PBEsol predicts that LaNi$_{4}$Au (space group #187) has a V/N of 15.3 Å³ per atom. MACE-MPA-0 (machine-learned potential) predicts that HfMo$_{5}$N$_{6}$ (space group #162) has an elastic tensor component C$_{44}$ of 171.5 GPa. WC gives Ta3Nb2C5 (space group C2/m) a V/N of 11.1 Å³ per atom. GW (G0W0@PBE) predicts that BP (space group #216) (on the lattice of BAs) has a computed band gap E$_{g}$ of 2.13 eV. As measured, unstrained BP (adamantine, F-43m) has a band gap of 2.0 eV (300 K). PET-OMat-S (machine-learned potential) gives TaNbN$_{2}$ (space group #25) (+1% biaxial strain in the (010) plane) an energy difference ΔE with respect to the unstrained lattice of 5.205 meV per atom and an avg. in-plane stress (+ = tension) of 7.294 GPa. r²SCAN gives ZrSi$_{2}$O$_{6}$ (space group #21) (remark: doubtful) a directionally averaged hole effective mass (harmonic mean) of 1.915 mₑ. PBE gives YSc2AlN4 (space group I-4m2) (+1.5% uniaxial strain along [100]) an energy difference ΔE with respect to the unstrained lattice of 2.138 meV per atom and a uniaxial tensile stress (negative in compression) of 3.899 GPa. PBEsol predicts that Co3Cu (space group P-3m1) (+1.5% biaxial strain in the (11-20) plane, other dimensions held) has a density of states within about 0.2 eV of the Fermi energy of 0.786 states/eV per atom, a DOS spin polarization near E$_{F}$ of -58.60 %, a largest atomic spin magnetic moment of 1.585 μ_B, an energy difference ΔE with respect to the unstrained lattice of 7.235 meV per atom and an avg. in-plane stress (+ = tension) of 7.017 GPa. PBE gives Si a calculated density of 2.281 g cm⁻³, an average nearest-neighbour interatomic distance of 2.368 Å, a unit cell dimension a of 5.469 Å and a mean distance d$_{avg}$ of the 4 nearest atoms from the Si site of 2.368 Å. In the lab, it shows a density of 2.33 g/cm³ (bulk) and a = 5.43 Å (diamond, 300 K). PBE gives CoZnO$_{2}$ (space group #156) (P3m1 order with 17% unlike pairs) a computed band gap E$_{g}$ of 0.00 eV. LDA gives a nanosheet of TiSnSe$_{4}$ (-0.75% biaxial strain in its plane) (remark: without LO-TO splitting) a highest Γ-point phonon frequency of 278 1/cm. PBE+D3(BJ) gives Ga$_{2}$SeS (space group #187) (remark: without LO-TO splitting) a highest Γ-point phonon frequency of 350 1/cm. In the lab, GaSe0.5S0.5 (alloy, layered hexagonal, P63/mmc) shows a highest zone-centre phonon of 340 cm⁻¹ (Raman spectroscopy). PBE predicts that AlN (+1% biaxial strain in the (0001) plane) has a unit cell dimension a of 3.163 Å, a unit-cell parameter c of 4.996 Å, a calculated density of 3.144 g cm⁻³, an average nearest-neighbour interatomic distance of 1.916 Å, a shortest bond length from N to its first coordination sphere of 1.916 Å and a maximum first-shell bond length around nitrogen of 1.919 Å. Experimentally, unstrained AlN (P63mc) has a = 3.112, c = 4.982 Å (300 K). Experimentally, unstrained AlN (point group 6mm, P63mc) has a density of 3.26 g/cm³. r²SCAN gives fcc Co a V/N of 10.8 Å³ per atom. When it is measured, the volume is 11.17 Å³/atom (diffraction). SevenNet-l3i5 (machine-learned potential) predicts that In$_{2}$Ga$_{3}$N$_{5}$ (space group #5) has a V/N of 13.4 Å³ per atom. HSE06 predicts that TiSnS$_{4}$ (space group #164) (+2.4% biaxial strain in the (0001) plane) (remark: doubtful: the step to a band edge, which was taken from another method's bands, may not hold here) has a computed band gap E$_{g}$ of 1.02 eV. SCAN predicts that La$_{2}$TiRuO$_{6}$ (space group #123) has a density of states within about 0.2 eV of the Fermi energy of 0.257 states/eV per atom. LDA predicts that L12 Ni$_{3}$Fe (space group #221) has a density of states within about 0.2 eV of the Fermi energy of 0.821 states/eV per atom, a DOS spin polarization near E$_{F}$ of -60.46 % and a largest atomic spin magnetic moment of 2.817 μ_B. As measured, it has an ordered moment of 3.1 μB (single crystal, for Fe, 300 K, atomically ordered, neutron scattering). PBEsol gives BaAl$_{2}$B$_{2}$O$_{7}$ (space group #155) (+1.5% biaxial strain in the (0001) plane) an energy difference ΔE with respect to the unstrained lattice of 3.280 meV per atom and an avg. in-plane stress (+ = tension) of 2.578 GPa. PBE gives Hg$_{2}$SSe (space group #156) (-1% biaxial strain in the (0001) plane) a unit cell dimension a of 4.293 Å, a unit-cell parameter c of 7.162 Å, a calculated density of 7.441 g cm⁻³, an average nearest-neighbour interatomic distance of 2.620 Å, a shortest bond length from Se to its first coordination sphere of 2.681 Å and a maximum first-shell bond length around selenium of 2.713 Å. GW (G0W0@LDA) gives Al2PAs (space group P3m1) a computed lowest direct band-gap energy E$_{dir}$ of 2.340 eV. HSE06 gives a nanosheet of HfSe$_{2}$ a computed lowest direct band-gap energy E$_{dir}$ of 2.238 eV. PBEsol predicts that LuScTa2O8 (space group P2) (-1% uniaxial strain along [001]) has an energy difference ΔE with respect to the unstrained lattice of 0.801 meV per atom and a uniaxial tensile stress (negative in compression) of -2.119 GPa. LDA predicts that alpha-GeTe (space group #160) has a lowest zone-center optical phonon frequency (negative if imaginary) of 72.11 1/cm.